According to PBE, Al₃AsP₂ [No. 156] (remark: without LO-TO splitting) has a highest Γ-point phonon frequency of 427 cm-1.

At the PBE level, tetragonal C₂Y [No. 139] (under 3 GPa) shows a DOS near EF (about ±0.2 eV) of 0.257 states/eV per atom and a mean Fermi velocity ⟨vF⟩ of 9.357 10⁵ m/s.

At the PET-OMAD-S (machine-learned potential) level, D022 Al₃Ti (under 6 GPa) shows a bulk modulus B of 123 GPa. In experiments on Al3Ti (I4/mmm) at ambient pressure, the bulk modulus is 97 GPa (ultrasonic pulse echo).

According to PBEsol, BMgNi₃ [No. 221] (using the MgCNi₃ cell parameters) has an average nearest-neighbor distance ⟨dNN⟩ of 2.043 Å and an average distance from the B site to its 6 nearest neighbors of 1.887 Å.